DFT results

NiCoGe$_2$Si$_2$ (11$\bar{2}$0) (space group R3m), 3.9 Å thick film by DFT-PBE (remark: doubtful: it includes the strain energy of another functional's geometry) => surface energy 1.08 J/m²
AlGaIn2O6 (space group P-6m2, #187), neutral Al-on-In antisite, 40-atom host supercell, chemical potentials taken from the elemental phases by DFT-PBEsol => formation energy -2.94 eV
C (110) (space group Fd$\bar{3}$m), 15.1 Å film with H-terminated surfaces by HSE06@PBE => electron affinity 0.83 eV
Ba$_6$N$_2$AsP (space group Fm$\bar{3}$m) by DFT-r2SCAN => volume 31.4 Å³ per atom
InVB$_2$O$_6$ (space group R$\bar{3}$) by DFT-PBE => formation energy -2.18 eV per atom
Cr$_2$MgO$_4$ (space group I4$_1$/amd), magnesium-site zinc, 1 out of 4 by DFT-PBEsol => net spin moment of the cell 0.001 μB, largest spin moment on one atom 2.703 μB
Al$_6$CuRu$_2$ (100) (space group C2/m), 16.7 Å thick film by DFT-r2SCAN => surface energy 1.70 J/m²
InAlSc$_3$N$_5$ (space group P2/m) by DFT (LDA) => hole mass (harmonic mean over directions) 0.460 m_e
Co$_2$MoVSi$_2$ (space group Pmn2$_1$) by DFT-PBEsol => lattice constant a 3.528 Å, lattice constant b 5.975 Å, lattice constant c 6.821 Å, density 7.412 g/cm³, mean distance to the nearest neighbour 2.321 Å, shortest distance between two atoms 2.221 Å
AlGa$_2$N$_2$As (space group P3m1) by DFT-PBEsol => lattice constant a 3.404 Å, lattice constant c 8.684 Å
A-type La$_2$O$_3$, oxygen-site phosphorus (4-fold site), 16.7% P-doped by DFT-PBEsol (remark: doubtful: the moment doesn't fit the electron count, so bands are partly filled on this k-mesh) => calculated widest gap near the Fermi level 0.859 eV, calculated gap between filled and empty levels 0.000 eV [experimental value: undoped La2O3 (P-3m1): band gap 6.0 eV (approximate)]
wurtzite CdTe (11$\bar{2}$0) (space group P6$_3$mc), 6.9 Å thick film by PBE0@PBE => calculated band gap 3.18 eV [experimental value: CdTe (P63mc): band gap 1.47 eV (film, UV-Vis absorption)]
Sn$_2$Hf$_2$Te$_3$SSe$_4$, two-dimensional structure by WC => density of states within about 0.4 eV of the Fermi level 0.292 states/eV per atom
GaPO$_4$ (100) (space group I$\bar{4}$), 7.5 Å thick film by DFT-PBE => surface energy 0.87 J/m²
TiZrO$_4$ (010) (space group P2$_1$2$_1$2), 10.3 Å thick film by WC => ionization potential 6.72 eV
PdAg$_3$ (111) (space group Pm$\bar{3}$m), 11.8 Å thick film by RPBE (remark: doubtful) => density of states within about 0.2 eV of the Fermi level 0.215 states/eV per atom
Al$_4$CuRu (11$\bar{2}$0) (space group R$\bar{3}$m), 6.2 Å thick film by DFT-PBE => density of states within about 0.2 eV of the Fermi level 0.652 states/eV per atom
cubic BSb, boron-site silicon, 1 out of 16 by DFT-HSE06 => calculated widest gap near the Fermi level 0.810 eV, calculated gap between filled and empty levels 0.000 eV
CdI2-type FeBr$_2$ (space group P$\bar{3}$m1) by rev-vdW-DF2 => net magnetic moment 1.33 μB per atom [experimental value: saturation moment per atom 1.416 μB (in a saturating field, 4.2 K, magnetization above the metamagnetic transition at 3.15 T)]
MoWSe$_4$ (space group P$\bar{6}$m2), selenium-site tellurium (next to 3 Mo), 1 out of 16 by DFT-HSE06 => calculated widest gap near the Fermi level 1.251 eV, calculated gap between filled and empty levels 1.251 eV [experimental value: Mo0.5W0.5Se2 (monolayer, P63/mmc): optical gap 1.63 eV (monolayer, 12 K, photoluminescence)]
Sn$_2$CGe (11$\bar{2}$0) (space group P3m1), 7.9 Å thick film by DFT (LDA) => surface energy 0.60 J/m²
NiTeSe (space group P3m1), (11-20) surface, 7.4 Å film by DFT-PBEsol => density of states within about 0.2 eV of the Fermi level 0.636 states/eV per atom
TaNaSO$_2$ (space group P4/mmm) by DFT-r2SCAN (remark: doubtful: it includes the strain energy of another functional's geometry) => energy of mixing from NaTaO3 and NaTaS3 in the Pm-3m structure -15.10 meV/atom
SnHfGe$_2$O$_8$ (space group I$\bar{4}$m2) by MACE-MPA-0 (machine-learned potential) => elastic constant C44 66.96 GPa, highest zone-centre vibration of the computed cell 863.8 cm⁻¹, Poisson's ratio (Hill average) 0.327, longitudinal speed of sound in a polycrystal 6.609 km/s, transverse speed of sound in a polycrystal 3.349 km/s, elastic Debye temperature 490.1 K